NpCoP [P-6m2] by DFT (PBEsol) -> Hubbard-I promotion energy of an f electron into empty conduction states 0.0 eV
monoclinic V2O3 by r2SCAN meta-GGA -> largest local moment 1.37 Bohr magnetons, net magnetization 0.00 T, Fermi-level spin polarization magnitude 0.0 %, E(lowest non-FM order) − E(FM) -22 meV per magnetic atom; vs measured: ordered moment = 1.2 μB (monoclinic, for V, low-temperature insulating phase)
Sr2Bi2O2Se3 [C2/m] by r2SCAN meta-GGA -> r2SCAN-calculated ε_inf 8.42
A15 V3Ir by DFT (PBE) -> net magnetization 0.0 μB per atom
NiCrSbO6 [C2/m] by r2SCAN meta-GGA -> crystal density 5.95 g/cm3, atomisation energy per atom 4.67 eV atom⁻¹, electronic density of states at the Fermi level N(EF) 0.044 per eV per atom
Fe2B2O5 [P-1] by r²SCAN+rVV10 -> theoretical energy band gap 0.7 eV; vs measured: band gap = 3.6 eV (absorption edge from diffuse reflectance)
SrO [P6_3/mmc] by PBE0 -> formation energy from the elements -2.7 eV atom⁻¹; vs measured: SrO (Fm-3m): formation enthalpy = -592 kJ/mol, or -3.068 eV/atom (298 K, Kubaschewski thermochemical tables)
Li2CuAlP2 [P-4m2] by r2SCAN meta-GGA -> formation energy from the elements -0.6 eV atom⁻¹
Cs2AuO2Br [Cmcm] by r²SCAN+rVV10 -> volume 26 Å³ per atom
Sc4N2S3 [C2/m] by r²SCAN+rVV10 -> theoretical energy band gap 1.7 eV
Ca2TiReO6 [P21/c] by r²SCAN+U -> volume 11 Å³ per atom
K2SO4 [Cmc2_1] by DFT (PBE) -> formation energy from the elements -1.8 eV atom⁻¹; vs measured: K2SO4 (arcanite, Pnma): formation enthalpy = -1437.8 kJ/mol (298 K)
RbNaO2 [P6_3/mmc] by HSE06 hybrid DFT -> theoretical lowest direct bandgap 3.25 eV
LiAgTe [P4/nmm] by r²SCAN+rVV10 -> crystal density 5.77 g/cm3, atomisation energy per atom 3.02 eV atom⁻¹
α-CdSO4 [Pmn2_1] by GW (G0W0 from r²SCAN) -> theoretical energy band gap 6.4 eV
Cs3NiO4 [I-42m] by r2SCAN meta-GGA -> net magnetization 0.4 μB per atom